Cs₂CuAsBr₆ (Fm3̄m) by DFT (PBE) (remark: without LO-TO splitting) → highest zone-center phonon 151 cm-1
2H-tungsten diselenide by r2SCAN+rVV10 (remark: without LO-TO splitting) → highest zone-center phonon 309 cm-1 [expt.: highest zone-centre phonon 310 cm⁻¹ (resonant Raman scattering)]